Calculated properties

- InCuCl4 (space group Cmmm), under 6 GPa pressure: GW (G0W0@PBE) calculated min. direct gap 1.149 eV
- Cr2O3 (space group R-3c), +2% biaxial strain in (10-10), no Poisson relaxation: WC calculated min. direct gap 1.541 eV [experiment: Cr2O3 (corundum, R-3c): smallest direct gap 3.2 eV (film, 300 K, UV-Vis-IR absorption)]
- ZrAl2SrO6 (space group I-42m): GW (G0W0@PBE) calculated min. direct gap 4.477 eV
- HgSr2P2 (space group Ibam): HSE calculated min. direct gap 1.124 eV